Simulation summary

CoPtPdNi [Pmmm, orthorhombic] by DFT-PBEsol => total magnetic moment per atom 0.8 μ_B/atom
delta-niobium nitride by DFT-PBEsol (remark: without LO-TO splitting) => highest optical phonon frequency at Γ 409 cm⁻¹
TaNb3O8 [Cmmm, orthorhombic], +1% biaxial strain in the (001) plane by DFT-PBE => calculated electronic band gap 0.0 eV
Ga3SbBi2 [P3m1] by DFT-PBEsol => atomic volume 31 A^3/atom
VHfTaC3 [P-3m1], +1.6% uniaxial strain along [0001] by rVV10 => DOS near E_F (about ±0.4 eV) 0.359 states/eV per atom
CsRbPbCl6 [F-43m, cubic] by rSCAN => calculated electronic band gap 1.6 eV
CdZn2S3 [P3m1, trigonal], +3% uniaxial strain along [11-20] by DFT-PBE => calculated electronic band gap 1.3 eV
HfSSe [P3m1, trigonal] by optB88-vdW => minimum optical phonon frequency ω_min at the Γ point (imaginary modes negative) 102.5 cm⁻¹
BaAlBO3F2 [P-62c], -1.5% biaxial strain in the (0001) plane, other dimensions held by PBE0@PBE => calculated electronic band gap 9.3 eV [measured: unstrained BaAlBO3F2 (P-62c): optical gap 7.52 eV (UV absorption edge)]
Co3Pt3Ni2 [R3m, rhombohedral] by DFT-PBE => unit-cell edge length a 2.667 Å, c 50.95 Å, D_calc 13.96 g/cm3, average nearest-neighbor distance 2.552 Å
SnPbS2 [P4/mmm, tetragonal], +4.5% shear strain between [110] and [001] by DFT-PBEsol => average nearest-neighbor distance 2.913 Å, minimum distance from Pb to its nearest neighbors 2.913 Å, distance from lead to the furthest atom in its first coordination sphere 2.915 Å
IrSi (iridium monosilicide) [F-43m, cubic], at 12 GPa by DFT-PBE (remark: without LO-TO splitting) => highest optical phonon frequency at Γ 451 cm⁻¹